First-principles data

compound & symmetry & expt. & functional & density [g/cm³] & mean distance to the nearest neighbour [Å] & lattice constant a [Å] & mean distance from the Ru site to its 8 nearest neighbours [Å] \\
\hline
half-Heusler NbRuSb & F-43m & a = 6.137 Å (experimental value quoted from Evers et al.) & PBE & 8.846 & 2.680 & 6.189 & 2.680 \\